Simulation summary

| crystal | space group | system | measured | functional | remark | result |
|---|---|---|---|---|---|---|
| MnZnTe2 | R-3m | - | - | r2SCAN | doubtful: it includes the strain energy of another functional's geometry | formation energy per atom -0.29 eV/atom |
| Hf2ZrTiO8 | P2 | +1.6% uniaxial strain along [001] | - | HSE06 | - | theoretical smallest direct gap 4.551 eV |
| CdPbSSe | Pmm2 | in the unit cell of PbZnSSe | - | r2SCAN | - | electron band mass 0.43 m_e |
| AuCuO2 | R-3m | - | - | PBE | - | average v_F 2.770 10⁵ m/s; spin polarization near the Fermi level 11.15 %; maximum site-projected spin moment 0.530 Bohr magnetons |
| GeSi4 | R3m | +3% uniaxial strain along [0001] | - | PBEsol | doubtful: the gap is so narrow that the bands may be inverted | direction-averaged hole mass m_h (harmonic mean) 0.185 m_e |
| BiSnAu2 | P-6m2 | - | - | PBEsol | doubtful | average v_F 8.239 10⁵ m/s |
| ordered W0.375Mo0.625N | P-6m2 | under biaxial strain of -1.5% in the (0001) plane | - | r2SCAN | - | mean atomic volume 9.9 A^3/atom |
| ordered AlSb0.25As0.75 | P-43m | - | - | PBEsol | - | formation energy per atom -0.33 eV/atom |
| 4H-ZnS | P63mc | - | volume = 19.81 Å³/atom (4-layer polytype, diffraction) | Stillinger-Weber (force field) | - | mean atomic volume 19.7 A^3/atom |
| Ti2ZrHfO8 | Cmm2 | +1% uniaxial strain parallel to [100] | - | MS2 | doubtful: the result may have an error that comes from the set-up or the analysis | electron band mass 1.31 m_e |
| TiZrPb2O6 | Pmm2 | under biaxial strain of -1.5% in the (100) plane | - | PBE | doubtful | direction-averaged hole mass m_h (harmonic mean) 0.762 m_e |
| Cu2BaPI | I4mm | - | - | PET-OMat-S+D3(BJ) (machine-learned potential) | - | mean atomic volume 23.4 A^3/atom |
| Cs2TeSe2 | Cmc21 | +0.8% uniaxial strain parallel to [010] | - | GLLB-SC | doubtful | direction-averaged hole mass m_h (harmonic mean) 2.256 m_e |
| Ge3Si11 | Imm2 | uniaxial [100] strain of +3%, laterally clamped | - | r2SCAN | - | direction-averaged hole mass m_h (harmonic mean) 0.201 m_e; E_strained − E_unstrained 10.43 meV/atom; uniaxial tensile stress (negative in compression) 5.298 GPa |
| ordered Cd0.5Zn0.5S | P63mc | - | - | PBEsol | - | theoretical smallest direct gap 1.147 eV |
| CdS | P63mc | under 1.5 GPa | CdS (hexagonal, P63mc) at ambient pressure: density = 4.82 g/cm³ (298 K) | PBE | - | lattice parameter a 4.155 Å; c-axis lattice parameter 33.90 Å; D_calc 4.732 g cm⁻³; mean NN distance 2.544 Å; minimum first-shell distance around S 2.543 Å; d_max from S to its first coordination shell 2.545 Å |